Simulation summary

compound, symmetry, system, functional, remark, result, measured
SnSi3, P-4m2, +0.75% uniaxial strain along [110], HSE06@PBE, -, calculated smallest direct gap 0.996 eV, -
HfZr3O8, Pmm2, -, revTPSS, -, calculated band gap 4.2 eV, -
CrFeO3, R3c, under biaxial strain of +2% in the (0001) plane, PBE, -, volume 10 Å³/atom, -
ordered Si0.5Ge0.375Sn0.125, Cm, "+2.4% uniaxial deformation along [010], cell otherwise fixed", PET-MAD-S 1.6 (machine-learned potential), -, "energy relative to the unstrained cell 5.278 meV/atom; uniaxial stress, positive in tension 3.052 GPa", -
Zr4AlSiC2, Pm, at 20 GPa, PBE, -, density of states within about 0.2 eV of the Fermi level 0.277 states/eV per atom, -
CdSc4Te7, P-3m1, -, rev-vdW-DF2, -, energy of formation -1.1 eV/atom, -
ordered Sn0.75Si0.25Se2, Immm, -, MACE-MPA-0 (machine-learned potential), without LO-TO splitting, top optical phonon 255 cm-1, -
WV3O8, C2/m, -, PBEsol, -, energy of formation -2.3 eV/atom, -
Mn2FeCo, Pmm2, -, PBE, doubtful, energy of formation 0.1 eV/atom, -
Pb6SeTe5, P-3m1, "+2% uniaxial deformation along [11-20], cell otherwise fixed", PBEsol, -, "energy relative to the unstrained cell 3.293 meV/atom; uniaxial stress, positive in tension 1.566 GPa", -
C, Fd-3m, -, HSE06, -, calculated smallest direct gap 7.000 eV, "smallest direct gap = 7.3 eV (diamond, Γ25'v to Γ15c)"
MgZnO2, P3m1, -1% biaxial strain in the (10-10) plane, HSE06@PBE, -, calculated smallest direct gap 3.471 eV, "MgZnO2 (alloy, P63mc): band gap = 4.5 eV (film)"